zinc-blende BP in F-43m, -1.5% uniaxial strain along [111], other dimensions held by PBE+D3(BJ) (remark: without LO-TO splitting) => highest phonon wavenumber at q = 0 (without LO–TO splitting) 844 cm^-1 [experimental value: unstrained BP (zinc blende, F-43m): highest zone-centre phonon 794 cm⁻¹ (300 K, Raman scattering)]
wurtzite gallium antimonide by PET-OMAD-S+D3(BJ) (machine-learned potential) (remark: without LO-TO splitting) => highest phonon wavenumber at q = 0 (without LO–TO splitting) 225 cm^-1 [experimental value: GaSb (zinc blende, F-43m): highest zone-centre phonon 225.6 cm⁻¹ (Raman scattering)]
α-magnesium antimonide, (11-20) in-plane biaxial strain of -1% by DFT (r2SCAN) (remark: without LO-TO splitting) => highest phonon wavenumber at q = 0 (without LO–TO splitting) 254 cm^-1
InAlPAs in P3m1 by DFT-PBEsol (remark: without LO-TO splitting) => highest phonon wavenumber at q = 0 (without LO–TO splitting) 407 cm^-1
BaSrTi2O6 in Amm2, +2.4% biaxial strain in the (001) plane by rigid-ion Morse (force field) (remark: doubtful; without LO-TO splitting) => highest phonon wavenumber at q = 0 (without LO–TO splitting) 681 cm^-1
AgCuCl2 in R3m by DFT-PBE (remark: without LO-TO splitting) => highest phonon wavenumber at q = 0 (without LO–TO splitting) 239 cm^-1
TiMo2S3Se3 in P3m1 by GFN1-xTB (tight binding) (remark: doubtful: it relaxed to a cell whose proportions differ from the given one's by over 8%; without LO-TO splitting) => highest phonon wavenumber at q = 0 (without LO–TO splitting) 356 cm^-1
TaSi5C6 in P3m1 by DFT-PBE (remark: without LO-TO splitting) => highest phonon wavenumber at q = 0 (without LO–TO splitting) 867 cm^-1